DFT results

hexagonal Al1 O6 Sc1 Y2 (space group P-6m2, #187), at 9 GPa
functional: GGA-PBEsol
lattice constant a: 3.457 angstrom
unit-cell parameter c: 11.53 angstrom
mass per unit volume: 4.810 g/cm³
mean NN distance: 1.978 angstrom
shortest bond length from Al to its first coordination sphere: 1.769 angstrom
longest Al bond length in the first coordination shell: 1.769 angstrom

orthorhombic strontium zirconate (SrZrO$_3$) (space group Cmcm, #63)
functional: GGA-PBEsol
lattice constant a: 8.130 angstrom
b lattice parameter: 8.228 angstrom
unit-cell parameter c: 8.197 angstrom
mass per unit volume: 5.495 g/cm³
mean NN distance: 2.184 angstrom
experimental value: SrZrO3 (Pnma): density 5.45 g/cm³

orthorhombic Hf3 N6 Nb2 W1 (space group Cmmm, #65), at 10 GPa
functional: GGA-PBEsol
lattice constant a: 4.381 angstrom
b lattice parameter: 13.11 angstrom
unit-cell parameter c: 4.386 angstrom
mass per unit volume: 13.04 g/cm³
mean NN distance: 2.178 angstrom
shortest bond length from N to its first coordination sphere: 2.158 angstrom

monoclinic Co2 P3 Sr1 (space group P2$_1$/c, #14)
functional: GGA-PBE
lattice constant a: 8.437 angstrom
b lattice parameter: 5.408 angstrom
unit-cell parameter c: 10.24 angstrom
interaxial angle β in the conventional cell: 109.9 deg

tetragonal Ge2 S1 Te1 (space group P4/mmm, #123)
functional: GGA-PBE
lattice constant a: 4.068 angstrom
unit-cell parameter c: 5.755 angstrom
mass per unit volume: 5.317 g/cm³
mean NN distance: 2.876 angstrom
shortest bond length from Te to its first coordination sphere: 2.876 angstrom
longest Te bond length in the first coordination shell: 2.877 angstrom

rhombohedral Hg4 Se1 Te3 (space group R3m, #160), (0001) biaxial strain, ε = -1.5%
functional: GGA-PBEsol
lattice constant a: 4.480 angstrom
unit-cell parameter c: 45.03 angstrom
mass per unit volume: 8.047 g/cm³
mean NN distance: 2.745 angstrom
shortest bond length from Se to its first coordination sphere: 2.650 angstrom
longest Se bond length in the first coordination shell: 2.707 angstrom

MnP-type nickel monosilicide (space group Pnma, #62), +1% uniaxial deformation along [010]
functional: GGA-PBE
lattice constant a: 5.176 angstrom
b lattice parameter: 3.374 angstrom
unit-cell parameter c: 5.606 angstrom
mass per unit volume: 5.886 g/cm³
mean NN distance: 2.288 angstrom
shortest bond length from Ni to its first coordination sphere: 2.288 angstrom
experimental value: NiSi (Pnma): a = 5.173, b = 3.338, c = 5.605 Å (diffraction, on the paper's own axes); unstrained NiSi (B31 (MnP type), Pnma): density 5.86 g/cm³

1T-HfSe2 (space group P-3m1)
functional: r²SCAN+D3(BJ)
lattice constant a: 3.752 angstrom
unit-cell parameter c: 6.209 angstrom
mass per unit volume: 7.383 g/cm³
mean NN distance: 2.667 angstrom
shortest bond length from Se to its first coordination sphere: 2.667 angstrom
longest Se bond length in the first coordination shell: 2.667 angstrom
experimental value: a = 3.747 Å, density 7.46 g/cm³

monoclinic O4 Si1 Sn1 (space group P2$_1$, #4), +1.2% uniaxial deformation along [100]
functional: r²SCAN
lattice constant a: 5.386 angstrom
b lattice parameter: 4.243 angstrom
unit-cell parameter c: 7.712 angstrom
mass per unit volume: 3.973 g/cm³
mean NN distance: 1.736 angstrom
shortest bond length from Si to its first coordination sphere: 1.613 angstrom

trigonal As1 Ga1 In1 Sb1 (space group P3m1, #156), (0001) biaxial strain, ε = -2.4%
functional: GGA-PBE
lattice constant a: 4.266 angstrom
unit-cell parameter c: 7.350 angstrom
mass per unit volume: 5.465 g/cm³
mean NN distance: 2.628 angstrom
shortest bond length from As to its first coordination sphere: 2.573 angstrom
longest As bond length in the first coordination shell: 2.671 angstrom

K6Mn7O14 (space group R-3)
functional: PBE+U
lattice constant a: 8.288 angstrom
unit-cell parameter c: 18.26 angstrom

tetragonal La1 Ni2 P2 (space group I4/mmm, #139)
functional: GGA-PBEsol
lattice constant a: 3.961 angstrom
unit-cell parameter c: 9.503 angstrom
mass per unit volume: 7.089 g/cm³
mean NN distance: 2.439 angstrom
experimental value: a = 4.007, c = 9.632 Å (diffraction)

tetragonal O6 Pb1 Sr2 Ti1 (space group I4/m, #87)
functional: GGA-PBEsol
lattice constant a: 5.659 angstrom
unit-cell parameter c: 8.227 angstrom
mass per unit volume: 6.634 g/cm³
mean NN distance: 2.099 angstrom

VAlO3 (space group R3c), spins ferromagnetic
functional: GGA-PBE
lattice constant a: 4.947 angstrom
unit-cell parameter c: 13.46 angstrom
mass per unit volume: 4.396 g/cm³
mean NN distance: 1.900 angstrom

WNbSe2Te2 (space group P3m1), -0.8% biaxial strain in the (0001) plane
functional: rev-vdW-DF2
lattice constant a: 3.467 angstrom
unit-cell parameter c: 27.07 angstrom
mass per unit volume: 8.131 g/cm³
mean NN distance: 2.656 angstrom
shortest bond length from Se to its first coordination sphere: 2.564 angstrom
longest Se bond length in the first coordination shell: 2.611 angstrom

monoclinic Mg1 O5 Zn4 (space group C2/m, #12), +1.5% uniaxial deformation along [001]
functional: r²SCAN
lattice constant a: 9.985 angstrom
b lattice parameter: 3.001 angstrom
unit-cell parameter c: 7.480 angstrom
mass per unit volume: 6.259 g/cm³
mean NN distance: 2.121 angstrom
shortest bond length from O to its first coordination sphere: 2.110 angstrom